First-principles data

formula	space group	system	method	remark	result	measured
B2 YZn	Pm-3m, #221	-	LAK	-	calculated energy gap 0.00 eV	band gap = 0 eV (a metal, no gap)
ferroelectric LiNbO3	-	-	HSE06@PBE	-	calculated energy gap 5.46 eV	band gap = 4.2 eV (trigonal, single crystal)
Sr4Bi2PN	Amm2, #38	-	MACE-MPA-0 (machine-learned potential)	-	formation enthalpy -0.71 eV atom⁻¹	-
ruthenium cobalt nickel silicide RuCoNiSi6	I4mm, #107	-	DFT (r2SCAN)	-	N(E) within ~0.2 eV of EF 0.350 states/eV per atom	-
Li2BiNbO6	R3	-	RPBE	doubtful: it includes the strain energy of another functional's geometry	formation enthalpy -1.68 eV atom⁻¹	-
Ta2W2Mo intermetallic	I4mm, #107	under biaxial strain of +3% in the (001) plane, other dimensions fixed	DFT-PBE	doubtful: the differences between the cells may be largely numerical noise or rounding	N(E) within ~0.2 eV of EF 0.564 states/eV per atom	-
Cu2GaInO4	P-3m1	-	DFT-PBEsol	doubtful	hole effective mass mh* harmonically averaged over directions 2.925 m_0	-
zirconium tin oxide ZrSnO4	Cmmm, #65	-	SevenNet-0 (machine-learned potential)	-	average volume per atom 13.0 Å³ per atom	-
BC8 Sn	-	-	PET-OMAD-S (machine-learned potential)	without LO-TO splitting	ω_max(Γ) 175 cm⁻¹	Sn (β-Sn, I41/amd): highest zone-centre phonon = 126.6 cm⁻¹ (Γ5 mode, zero-pressure value of fit to pressure data, Raman spectroscopy)
ordered Ge1.5Si1.5N4	Imm2, #44	-	DFT-PBE	doubtful	formation enthalpy -0.41 eV atom⁻¹	-
scandium lutetium aluminum sulfide ScLuAl2S6	P21/c, #14	-	SCAN	-	average volume per atom 19.9 Å³ per atom	-
Pb3SSeTe	Imm2	-	PBE0@PBE	-	calculated lowest direct band-gap energy E_dir 1.741 eV	-
strontium copper iron oxide Sr3CuFe2O6	P4/mmm, #123	-	DFT-PBEsol	-	a 3.874 Å; c 10.29 Å; density 5.740 g/cc; mean NN distance 2.093 Å	-
magnesium copper oxide MgCuO2	Cm, #8	-	DFT-PBE	-	N(E) within ~0.4 eV of EF 0.594 states/eV per atom; spin polarization near EF -54.98 %; largest local magnetic moment (spin contribution) 0.589 μB	-
Cu3Mn intermetallic	Pmmm, #47	under biaxial strain of +3% in the (001) plane, other dimensions fixed	DFT-PBEsol	-	mean NN distance 2.537 Å; shortest bond length from Mn to its first coordination sphere 2.557 Å; d_max from Mn to its first coordination shell 2.633 Å	-
rocksalt SnTe	Fm-3m, #225	-	DFT-PBEsol	-	average volume per atom 31.1 Å³ per atom	volume = 31.11 Å³/atom (diffraction)
ordered Sn0.25Ge0.75S	C2/m, #12	under biaxial strain of -2% in the (001) plane	DFT (LDA)	-	E(ε) − E(0) 6.737 meV atom⁻¹; average in-plane stress (tensile positive) -2.337 GPa	-
TiNi3	Pm-3m	on the lattice of FeNi3	revPBE	-	calculated energy gap 0.00 eV	-
TiSSe	Cm, #8	-	PET-OMat-S (machine-learned potential)	-	formation enthalpy -1.18 eV atom⁻¹	-
orthorhombic PdGe	-	-	r2SCAN+rVV10	-	N(E) within ~0.2 eV of EF 0.249 states/eV per atom	-
TiWO5	Pmc21	-	r2SCAN+rVV10	-	calculated lowest direct band-gap energy E_dir 1.566 eV	-
NiMn intermetallic	R-3m, #166	under biaxial strain of +3% in the (0001) plane	DFT (LDA)	-	N(E) within ~0.2 eV of EF 1.733 states/eV per atom; average vF 2.731 10⁵ m/s; E(ε) − E(0) 33.90 meV atom⁻¹; average in-plane stress (tensile positive) 16.91 GPa	-
cadmium tin sulfide CdSn5S6	Cmm2, #35	-	rev-vdW-DF2	-	a 7.081 Å; cell length b 21.26 Å; c 3.981 Å; density 4.978 g/cc; mean NN distance 2.662 Å	-
BiSbSe3	P21/m, #11	-	PBE+D3(BJ)	-	bulk elastic modulus 37 GPa	-